Simulation summary

DFT (r2SCAN) run on KN2V (space group R3, no. 146) finished: mean atomic volume = 17.5 Å^3/atom
r2SCAN+U+rVV10 run on copper(I) perrhenate (space group Pnma, no. 62) finished: mean atomic volume = 13.7 Å^3/atom
DFT (r2SCAN) run on CsIr3O6 (space group P-31m) finished: mean atomic volume = 17.9 Å^3/atom
DFT (r2SCAN) run on dimanganese arsenide (space group Pm, no. 6) finished: mean atomic volume = 15.3 Å^3/atom [measured: Mn2As (P4/nmm): volume 14.86 Å³/atom (diffraction)]
DFT (r2SCAN) run on As36Co10Fe2K3 (space group P-3, no. 147) finished: mean atomic volume = 16.8 Å^3/atom
r2SCANh run on Ag23As7BS32Sb (space group Cm, no. 8) finished: mean atomic volume = 22.6 Å^3/atom
DFT (r2SCAN) run on Na3CuNb4O12 (space group P-1) finished: mean atomic volume = 12.6 Å^3/atom
DFT (r2SCAN) run on Sn3As2O (space group Cm) finished: mean atomic volume = 23.6 Å^3/atom